1. Ti3C2N (Immm, no. 71), at 3 GPa: DFT (r2SCAN) largest C–ligand distance in the first coordination shell 2.147 Å, (V − V0)/V0 -1.066 %
2. ZnHg2SSe2 (P3m1, no. 156), at 3 GPa: hybrid DFT (HSE06) D(E) averaged from about 0.2 eV below to about 0.2 eV above EF 0.288 states/eV per atom
3. Mn2SiGe (P21, no. 4), under biaxial strain of -1.6% in the (001) plane: DFT (r2SCAN) D(E) averaged from about 0.2 eV below to about 0.2 eV above EF 0.323 states/eV per atom, spin polarization ratio near the Fermi energy -40.25 %, largest atomic spin magnetic moment 2.366 Bohr magnetons
4. In5SiS4 (I4/m, no. 87): HISS calculated energy band gap 0.00 eV
5. SrSnHf2O6 (P4/mmm): PBE0@PBE calculated energy band gap 4.86 eV
6. Ba4SbTe2F (I4/mmm, no. 139): hybrid DFT (HSE06) calculated direct gap Eg,dir 1.151 eV
7. CdGeP2 (cadmium germanium phosphide) (Cm, no. 8): r²SCAN-L (remark: doubtful: it includes the strain energy of another functional's geometry) ΔEf 0.01 eV atom⁻¹ [observed: CdGeP2 (I-42d): formation enthalpy -97.2 kJ/mol]
8. Au5Ag (P-62m): AM05 V/N 17.2 Å³/atom
9. Ta4Sb2AsP (P-3m1, no. 164), fixed Hf4Sb2AsP cell: DFT-PBEsol D(E) averaged from about 0.2 eV below to about 0.2 eV above EF 0.612 states/eV per atom, Voigt–Reuss–Hill shear modulus 35.49 GPa, VRH-averaged elastic modulus E 95.35 GPa, elastic stiffness constant C11 134.3 GPa, elastic stiffness constant C12 75.87 GPa, elastic stiffness constant C13 90.36 GPa
10. SnGe3Se2Te2 (R3m, no. 160): r²SCAN+rVV10 V/N 26.2 Å³/atom
11. Be2Zn5S7 (R3m, no. 160): r²SCAN+rVV10 average electron effective mass 0.27 mₑ
12. K2TiN2 (P-3m1, no. 164), under biaxial strain of -2.4% in the (0001) plane: r²SCAN+rVV10 D(E) averaged from about 0.2 eV below to about 0.2 eV above EF 0.415 states/eV per atom, elastic strain energy 13.19 meV atom⁻¹, average in-plane stress (tensile positive) -5.030 GPa
13. Mn3Pt (P-4m2, no. 115), uniaxial strain ∥ [100]: -0.8%: DFT (r2SCAN) net spin moment 0.00 μB/atom
14. C18H8N4O2 (C2/m): r²SCAN+D3(BJ) minimum first-shell distance around N 1.311 Å, largest N–ligand distance in the first coordination shell 1.359 Å
15. stibnite Sb2S3 (Pnma), +1.5% biaxial strain in the (100) plane: HSE06+D3(BJ) calculated energy band gap 1.84 eV [observed: unstrained Sb2S3 (antimonite, Pnma): band gap 1.7 eV]
16. K3AlP2 (C2/c): MACE-MPA-0+D3(BJ) (machine-learned potential) (remark: doubtful: it relaxed to a cell whose proportions differ from the given one's by over 8%) ΔEf -0.29 eV atom⁻¹
17. BaNi2Zn3 (Cmcm), +3.38% shear strain between [001] and [010]: WC D(E) averaged from about 0.4 eV below to about 0.4 eV above EF 0.583 states/eV per atom
18. In4GaScP6 (Pmm2): vdW-DF average electron effective mass 0.17 mₑ
19. La2AsSb (R-3m): PET-OMAD-S (machine-learned potential) V/N 31.4 Å³/atom
20. ScNbO4 (scandium niobate) (I41/amd, no. 141): SevenNet-l3i5+D3(BJ) (machine-learned potential) V/N 13.3 Å³/atom
21. Na4KI5 (R-3m, no. 166), fixed Na4AgI5 cell: DFT-PBEsol average electron effective mass 0.26 mₑ
22. Cs6TaNbS8 (P-43m, no. 215): DFT-PBEsol extinction coefficient k at 193 nm 1.379
23. RbZn4As3 (P4/mmm, no. 123), under biaxial strain of +1% in the (001) plane: DFT (LDA) elastic strain energy 0.960 meV atom⁻¹, average in-plane stress (tensile positive) 0.900 GPa
24. Magnéli phase V8O15: DFT (r2SCAN) cell length a 5.414 Å, unit cell dimension b 6.996 Å, lattice parameter c 13.13 Å, density 4.722 g/cm^3, mean NN distance 1.853 Å, minimum first-shell distance around V 1.726 Å [observed: a = 5.42 Å (four-circle X-ray diffraction, on the paper's own axes)]